crystal; symmetry; method; remark; result; experiment
Pr2BC; C2/m; r2SCAN+rVV10; In frozen waves, with the same functional and other k-points, the mode nearest to the one at 300 cm⁻¹ lies at 313, so that frequency is doubtful; "slope of ω(P) for the highest-energy phonon 8.2 cm-1/GPa; Grueneisen coefficient of the highest-lying vibrational mode 0.32; minimum Grüneisen coefficient of vibrational modes with wavenumbers of at least 50 cm-1 0.27; elastic bulk modulus 45 GPa"; -
Ba2GaSbO6; Fm-3m; r2SCAN meta-GGA; -; "slope of ω(P) for the highest-energy phonon 7.5 cm-1/GPa; Grueneisen coefficient of the highest-lying vibrational mode 1.66; minimum Grüneisen coefficient of vibrational modes with wavenumbers of at least 50 cm-1 1.03; elastic bulk modulus 159 GPa"; -
ordered Ga0.8Al0.2Sb; R3m; r2SCAN+rVV10; -; "slope of ω(P) for the highest-energy phonon 6.7 cm-1/GPa; Grueneisen coefficient of the highest-lying vibrational mode 1.14; minimum Grüneisen coefficient of vibrational modes with wavenumbers of at least 50 cm-1 0.9; elastic bulk modulus 56 GPa"; -
La2Sn2O7; Fd-3m; r2SCAN meta-GGA; -; "slope of ω(P) for the highest-energy phonon 5.9 cm-1/GPa; Grueneisen coefficient of the highest-lying vibrational mode 1.49; minimum Grüneisen coefficient of vibrational modes with wavenumbers of at least 50 cm-1 0.6; elastic bulk modulus 173 GPa"; bulk modulus 188.9 GPa (powder, ultrasonic resonance)
high-pressure clinoenstatite (MgSiO3); C2/c; r2SCAN meta-GGA; -; "slope of ω(P) for the highest-energy phonon 5.6 cm-1/GPa; Grueneisen coefficient of the highest-lying vibrational mode 0.58; elastic bulk modulus 112 GPa"; bulk modulus 104 GPa (clinoenstatite HP-C2/c, high-pressure phase)
Na2Ti3O7; P21/m; r2SCAN meta-GGA; -; "slope of ω(P) for the highest-energy phonon 6.8 cm-1/GPa; Grueneisen coefficient of the highest-lying vibrational mode 0.75; minimum Grüneisen coefficient of vibrational modes with wavenumbers of at least 50 cm-1 0.02; elastic bulk modulus 101 GPa"; -
LaMg2TaN4; Pmn2_1; r2SCAN meta-GGA; -; "slope of ω(P) for the highest-energy phonon 5.5 cm-1/GPa; Grueneisen coefficient of the highest-lying vibrational mode 0.72; minimum Grüneisen coefficient of vibrational modes with wavenumbers of at least 50 cm-1 -0.7; elastic bulk modulus 110 GPa"; -
Y2FeCrO6; P2_1/c; r2SCAN+U; -; "slope of ω(P) for the highest-energy phonon 5.1 cm-1/GPa; Grueneisen coefficient of the highest-lying vibrational mode 1.51; minimum Grüneisen coefficient of vibrational modes with wavenumbers of at least 50 cm-1 0.72; elastic bulk modulus 199 GPa"; -
silicon triboride; Imma; r2SCAN meta-GGA; -; "slope of ω(P) for the highest-energy phonon 7.5 cm-1/GPa; Grueneisen coefficient of the highest-lying vibrational mode 1.14; minimum Grüneisen coefficient of vibrational modes with wavenumbers of at least 50 cm-1 -0.84; elastic bulk modulus 163 GPa"; -
HfZr2C3; P-3m1; r2SCAN meta-GGA; -; "slope of ω(P) for the highest-energy phonon 3.2 cm-1/GPa; Grueneisen coefficient of the highest-lying vibrational mode 1.13; minimum Grüneisen coefficient of vibrational modes with wavenumbers of at least 50 cm-1 1.13; elastic bulk modulus 235 GPa"; -
Fe2Co3; I4/mmm; r2SCAN meta-GGA; -; "slope of ω(P) for the highest-energy phonon 1.8 cm-1/GPa; Grueneisen coefficient of the highest-lying vibrational mode 1.21; minimum Grüneisen coefficient of vibrational modes with wavenumbers of at least 50 cm-1 1.21; elastic bulk modulus 202 GPa"; -
Cr3B2; P4/mbm; r2SCAN meta-GGA; -; "slope of ω(P) for the highest-energy phonon 4.5 cm-1/GPa; Grueneisen coefficient of the highest-lying vibrational mode 1.41; elastic bulk modulus 246 GPa"; -